formula	symmetry	case	method	remark	result	expt.
LiRbO	Pnma	-	HSE06	-	a-axis length 6.526 Å; b lattice parameter 3.497 Å; c 8.950 Å	a = 6.568, b = 3.518, c = 8.888 Å (diffraction, on the paper's own axes)
MnCsF4	P4/n	substitutional Ni on the Mn site, 1 in 4	r2SCAN	-	net μ_spin per cell 13 μB; maximum spin magnetic moment on a single atom 3.341 μB	-
SnCaBa2Se4	P2/m	substitutional Ag on the Sn site, 1 in 4	HSE06	doubtful: a hybrid seldom loses a moment, so this one has probably kept a false state from its start	calculated maximum bandgap in the neighbourhood of the Fermi energy 2.110 eV; calculated electronic gap between occupied and empty levels 0.000 eV; net μ_spin per cell 0.000 μB; maximum spin magnetic moment on a single atom 0.000 μB	-
ordered Zr0.75Ti0.25Te3	Cm	-	r2SCAN	doubtful: it includes the strain energy of another functional's geometry	formation energy from the elements -0.75 eV/atom	-
Al2Cu2S3Se	C2	substitutional Zn on the Al site, 1 in 8	SCAN+rVV10	doubtful: it includes the strain energy of another functional's geometry	substitution energy 1.47 eV	-
SnAg2Pd3(010) surface	Cmmm	12.3 Å film	MGGAC	-	electronic density of states near the Fermi level (within about 0.2 eV) 0.256 states/eV per atom	-
iron difluoride (FeF2)	-	(001)-oriented film, about 10 Å thick, with Br for the outermost F	LDA	-	net spin moment 1.33 Bohr magnetons per atom	-
Ga8NiLa2	Cmmm	-	PBEsol	-	a-axis length 6.109 Å; b lattice parameter 6.119 Å; c 11.35 Å	-
TiTa2Si3C6	P3m1	substitutional N on the C site (site 5 of 6), 1 in 18	LDA	doubtful: it includes the strain energy of another functional's geometry	substitution energy -2.72 eV	-
Ga4Ag2PdBa(10-10) surface	R-3m	6.3 Å film	LDA	-	calculated band gap 0.00 eV	-
PdIr2Ti3	P4/mmm	neutral Ti-on-Pd antisite defect, 24-atom cell, from the pure elements	HSE06	doubtful: it includes the strain energy of another functional's geometry	E_form 1.20 eV	-
In7CrNi8	I4/mmm	close pair	r2SCAN	doubtful	energy of the pair relative to the two isolated defects 0.198 eV	-